Computed values

* molybdenum mononitride in P6_3/mmc: SevenNet-0 (machine-learned potential) volume 10.2 Å³/atom [lab value: MoN (P63mc): volume 10.01 Å³/atom (diffraction)]
* B3PAsSb in P3m1, under 2 GPa pressure: evGW@r2SCAN calculated band gap 1.15 eV
* Ag2MgGeSeTe3 in Cm: HSE volume 30.5 Å³/atom
* 2H-CuAlO2 in P63/mmc, -2.4% biaxial strain in the (11-20) plane: GGA-PBEsol volume 9.6 Å³/atom [lab value: unstrained CuAlO2 (P63/mmc): volume 9.99 Å³/atom (diffraction)]
* MnPtNi2N in P4/mmm: r²SCAN (remark: doubtful) elastic constant C44 80.69 GPa, Poisson's ratio (Hill average) 0.312, longitudinal speed of sound in a polycrystal 5.370 km/s, transverse speed of sound in a polycrystal 2.805 km/s, elastic Debye temperature 417.0 K
* MgAgCl3 in P-31m, +2.4% (11-20) biaxial strain: r²SCAN lowest optical phonon at the zone centre (negative if imaginary) 25.74 cm⁻¹, mean electronic relative permittivity 3.133, long-wavelength refractive index (mean over directions) 1.770
* MnRuNiAl in F-43m, +2.25% [001] uniaxial strain: HSE lowest optical phonon at the zone centre (negative if imaginary) 194.4 cm⁻¹
* cubic strontium fluoride, strained +1.5% in shear between [001] and [110]: r²SCAN energy relative to the unstrained cell 0.356 meV/atom, shear stress 0.493 GPa
* YAgO2 in P6_3/mmc: HSE06+BSE refractive index at 589 nm with excitons 2.383
* Y2TeSe in R3m, [11-20] axis strained by +1.5%, remaining dimensions unchanged: GGA-PBEsol (remark: doubtful) mean Fermi velocity 2.906 10⁵ m/s
* TaIrSi in F-43m, -3% [111] uniaxial strain: r²SCAN calculated smallest direct gap 1.585 eV
* Nb3Ge5As in C2: GGA-PBEsol density of states within about 0.2 eV of the Fermi level 0.352 states/eV per atom, shear modulus (Hill average) 114.1 GPa, Young's modulus (Hill average) 275.4 GPa, Poisson's ratio (Hill average) 0.206, longitudinal speed of sound in a polycrystal 6.094 km/s, transverse speed of sound in a polycrystal 3.706 km/s
* Na2Be2SbAs in P-6m2, 1:1 superlattice: r²SCAN static dielectric constant 12.1
* TiTa2Si2 in P4/mbm: WC density of states within about 0.2 eV of the Fermi level 0.291 states/eV per atom
* Rh5InAl4 in P4/mmm: HSE density of states within about 0.2 eV of the Fermi level 0.211 states/eV per atom
* PtCuPTe2 in Cmc2_1: r2SCAN+SOC density of states within about 0.2 eV of the Fermi level 0.207 states/eV per atom
* Li2SrO2 in P-3m1: GGA-PBEsol (remark: without LO-TO splitting) highest zone-center phonon 543 cm-1
* Au6BSn2 in Fm-3m: HSE volume 18.4 Å³/atom
* GePb5C2 in R3m: GGA-PBEsol (remark: without LO-TO splitting) highest zone-center phonon 640 cm-1
* diboron trisulfide in Cmc2_1, [100] axis strained by +1%, remaining dimensions unchanged: r²SCAN (remark: without LO-TO splitting) highest zone-center phonon 713 cm-1
* Co4Rh in I4/m, -1% (001) biaxial strain: GGA-PBEsol volume 11.1 Å³/atom
* Ti2P2TeSe in Imm2, lattice parameters set to Zr2P2TeSe values: GGA-PBEsol lowest optical phonon at the zone centre (negative if imaginary) 107.7 cm⁻¹
* LiScSn2O6 in R3: LDA (remark: doubtful: it includes the strain energy of another functional's geometry) formation energy -2.50 eV/atom
* TiNiSi4 in C2/m: HSEsol+SOC density of states within about 0.4 eV of the Fermi level 0.257 states/eV per atom
* HfTeCl2 in R3m: HSE formation energy -1.00 eV/atom
* blue gold (AuIn2), +0.5% (110) biaxial strain: GGA-PBEsol lowest optical phonon at the zone centre (negative if imaginary) 114.1 cm⁻¹
* GaGe in Cm: optB88-vdW (remark: doubtful: it includes the strain energy of another functional's geometry) formation energy 0.13 eV/atom
* Li2HfP2 in P-3m1: HSE formation energy -1.05 eV/atom
* SrBi2ZrO6 in R3, under 4 GPa pressure: mBEEF volume 15.3 Å³/atom
* Hf2ZrS3Se3 in P3m1: r2SCAN+D3(BJ) lowest optical phonon at the zone centre (negative if imaginary) 18.55 cm⁻¹
* Zn2Sn2Bi2PAs in P1: r²SCAN shear modulus (Hill average) 27.66 GPa, Young's modulus (Hill average) 70.28 GPa, highest zone-centre vibration of the computed cell 319.5 cm⁻¹, energy of mixing from Zn2Sn2P3As and Zn2Sn2Bi3As in the C2 structure 15.91 meV/atom, Poisson's ratio (Hill average) 0.271, longitudinal speed of sound in a polycrystal 3.695 km/s
* Cs2SrPb2Se4 in C2/m: SevenNet-l3i5 (machine-learned potential) shear modulus (Hill average) 6.35 GPa, Young's modulus (Hill average) 16.85 GPa, Poisson's ratio (Hill average) 0.327, longitudinal speed of sound in a polycrystal 2.193 km/s, transverse speed of sound in a polycrystal 1.112 km/s, elastic Debye temperature 109.5 K